Computed values

compound	symmetry	case	functional	remark	result	observed
cesium silver scandium fluoride (Cs2AgScF6)	Fm-3m	-	r2SCAN+rVV10	-	electron effective mass for density of states calculations 0.59 m₀; hole density-of-states effective mass 22.04 m₀; minimum energy separation to the next conduction band for states near the CBM 1.01 eV; minimum directional electron effective mass 0.61 m₀; electron effective mass in the heaviest direction 0.61 m₀; energy separation between the CBM and the opposite-spin conduction band edge 0.00 eV	-
ordered Ta0.5Nb0.5S2	Pm	-	HSE06 hybrid DFT	-	theoretical bandgap 0.61 eV	-
AsBr3Sr3	Pm-3m	bromine-site selenium (Se_{Br})	the study of a defect (r2SCAN, along one configuration coordinate)	-	room-temperature linewidth of the acceptor emission band 0.30 eV; Huang–Rhys parameter S of the defect center 16.8	-
Ag2BaS4Si	I222	-	r2SCAN+rVV10	-	atomic volume 22.6 Å^3/atom	-
scandium cobalt gallium silicide (Sc9Co4Ga2Si)	P4/mmm	neutral scandium vacancy (V_{Sc}), Sc-rich limit	r2SCAN meta-GGA	-	defect formation enthalpy ΔH_f 0.02 eV	-
AlCsN5Si2Ta	Cm	-	r2SCAN meta-GGA	-	magnetic moment per atom 0.00 Bohr magnetons per atom	-
F2O8Sb2Sn3	P21/c	-	HSE06+D3	-	theoretical minimum direct band gap 2.62 eV; mass density 6.47 g/cm³	-
MgIn8 intermetallic	Immm	-	r2SCAN+rVV10	-	mass density 6.99 g/cm³; signed distance to the hull of all other phases (positive above) 14 meV/atom; cohesive energy E_c 2.58 eV/atom; density of states at the Fermi energy 0.39 per eV per atom	-
BaHSi2B2O8F	Cm	-	DD-r2SCANH with spin-orbit coupling	-	theoretical bandgap 9.55 eV	-
CaTa2N2	R-3m	(01-12) surface	r2SCAN meta-GGA	-	surface energy σ 1.82 J/m²	-
C8InNb5Sc4Zr	P2/m	-	r2SCAN meta-GGA	-	E_form -0.69 eV/atom	-
Cd2(C4H3O2N2)2(C2O4)·2H2O	P21/c	-	r2SCAN+rVV10	-	magnetic moment per atom 0.00 Bohr magnetons per atom	-
CoNi4Cu11 intermetallic	R-3m	-	r2SCAN meta-GGA	-	E_form 0.01 eV/atom	-
SiC	P21/c	-	r2SCAN meta-GGA	-	mass density 3.15 g/cm³; cohesive energy E_c 6.37 eV/atom	SiC (moissanite, P63mc): density 3.22 g/cm³ (single crystal); SiC (zinc blende, F-43m): cohesive energy 1185 kJ/mol
niobium selenide (Nb2Se)	P4/ncc	-	r2SCAN+rVV10	-	atomic volume 19.9 Å^3/atom	Nb2Se (C2/m): volume 18.51 Å³/atom (diffraction)
ordered CsIn0.5Al0.5F3	Fm-3m	-	HSE06 hybrid DFT	-	E_form -3.01 eV/atom	-
As2Ge2Ir4KNi2Si2Sr2	I4/mmm	-	r2SCAN meta-GGA	-	bulk modulus B_0 72 GPa	-
BaS3Si	Pnma	-	r2SCAN meta-GGA	-	E_form -1.51 eV/atom	-
BeCa7Mn8O48Te8	P1	-	r2SCAN+U	the magnetic order is undecided	largest local moment 2.60 μ_B; μ_0M_s 0.00 T; E(lowest non-FM order) − E(FM) -1 meV per magnetic atom	-
FGa2LuMgSe6Sr	P312	(2-1-12)-oriented surface	r2SCAN+rVV10	-	ionization energy 6.23 eV	-
potassium strontium chromium phosphide (KSr2Cr4P4)	I4mm	-	r2SCAN+rVV10	-	magnetic moment per atom 0.00 Bohr magnetons per atom	-
ordered In0.5Al0.5I2	P21/m	-	r2SCAN+rVV10	-	magnetic moment per atom 0.00 Bohr magnetons per atom	-
GeTe2	P21/c	-	r2SCAN+D4	-	mean surface energy of the equilibrium morphology 0.22 J/m²; Wulff area ratio A_{hkl}/A_total for the dominant form 46 %; Wulff shape flatness 2; Wulff shape elongation 1.32; Wulff shape sphericity Ψ 0.81; energy of formation of a 5 nm nanocrystal 0.044 eV/atom	-
nickel chromium molybdenum oxide (Ni3CrMo2O12)	P-1	-	r2SCAN+D4	-	theoretical bandgap 1.82 eV	-
O32Sn2TcWZr12	Fmm2	-	r2SCAN meta-GGA	-	theoretical bandgap 0.70 eV	-
titanium tin oxide (TiSn5O12)	P2/c	hydrogen in an interstitial position (H_{i})	the study of a defect in HSE06 (with r2SCAN+rVV10's lattice and size correction)	-	HSE06 ΔE_form(H_i, q = +1) at the top of the valence band with the chemical potential taken from H2 gas -2.57 eV	-
Co3Ni intermetallic	Pm-3n	-	r2SCAN meta-GGA	-	shear modulus μ 45 GPa; Young's modulus 125 GPa	-
cesium yttrium telluride (CsY2Te3)	P-3m1	(01-13)-oriented surface	r2SCAN+rVV10	-	work function Φ 2.41 eV	-
Al2BaHf2MgO12Y2	I-42d	-	r2SCAN+U, at the ground state's structure	-	estimated depth of the Ce³⁺ 5d level below the conduction band edge 0.82 eV	-
MgSnN2	Pna21	-	r2SCAN meta-GGA	-	atomic volume 13.9 Å^3/atom	-
Cu3LiO8P4Y8	Aem2	-	r2SCAN meta-GGA	-	E_form -2.61 eV/atom	-
Sc5O2N3	C2/m	(101) surface	r2SCAN meta-GGA	-	surface energy σ 1.82 J/m²	-